{"formula": "ReSe₂Te₂W", "sg": "P3m1, no. 156", "xc": "rev-vdW-DF2", "volume [Å^3/atom]": 22.7}
{"formula": "WNi intermetallic", "sg": "R3̄m, no. 166", "xc": "LDA", "volume [Å^3/atom]": 12.9}
{"formula": "ordered Ga₁.₅Al₀.₅O₃", "sg": "Cm, no. 8", "case": "+1.6% (001) biaxial strain", "xc": "GFN1-xTB (tight binding)", "volume [Å^3/atom]": 11.4}
{"formula": "ordered Sn₀.₅Si₀.₅O₂", "sg": "I4̄, no. 82", "xc": "MACE-MPA-0+D3(BJ) (machine-learned potential)", "volume [Å^3/atom]": 17.8}
{"formula": "chromium titanium sulfide CrTiS₄", "sg": "Cmmm, no. 65", "xc": "PET-OMat-S (machine-learned potential)", "volume [Å^3/atom]": 18.6}
{"formula": "C₃GeSi₈", "sg": "Cm, no. 8", "case": "-1% uniaxial deformation along [001]", "xc": "PET-MAD-S 1.6 (machine-learned potential)", "volume [Å^3/atom]": 15.9}
{"formula": "cubic thallium monoiodide", "xc": "TPSS", "volume [Å^3/atom]": 37.8, "lab value": "volume = 36.99 Å³/atom (diffraction)"}
{"formula": "L12 TaCo3", "sg": "Pm-3m", "case": "-3% biaxial strain in the (111) plane", "xc": "PBEsol", "volume [Å^3/atom]": 11.0, "lab value": "unstrained TaCo3 (Pm-3m): volume = 12.36 Å³/atom (diffraction)"}
{"formula": "B2 TiRu", "sg": "Pm-3m", "xc": "AM05", "volume [Å^3/atom]": 14.1, "lab value": "volume = 14.42 Å³/atom (diffraction)"}
{"formula": "Sn2S3Te", "sg": "R-3m", "case": "-2% uniaxial strain along [11-20]", "xc": "PBEsol", "volume [Å^3/atom]": 25.3}
{"formula": "CoRuAl intermetallic", "sg": "F4̄3m, no. 216", "xc": "SevenNet-l3i5 (machine-learned potential)", "volume [Å^3/atom]": 15.5}
{"formula": "mercury(II) telluride (HgTe)", "sg": "F4̄3m, no. 216", "xc": "vdW-DF-cx", "volume [Å^3/atom]": 35.0, "lab value": "volume = 33.70 Å³/atom (diffraction)"}
{"formula": "GaB3N2P2", "sg": "Cm", "xc": "GFN1-xTB (tight binding)", "volume [Å^3/atom]": 10.7}
{"formula": "ordered Mg₀.₅Zn₀.₅O", "sg": "P4/mmm, no. 123", "case": "-3% (001) biaxial strain", "xc": "vdW-DF-cx", "volume [Å^3/atom]": 9.4}
{"formula": "lead tin titanium oxide Pb₂SnTiO₆", "sg": "P4/mmm, no. 123", "xc": "PBEsol", "volume [Å^3/atom]": 12.8}
{"formula": "CuBiOTe", "sg": "P4/nmm", "xc": "MACE-MPA-0 (machine-learned potential)", "volume [Å^3/atom]": 20.0}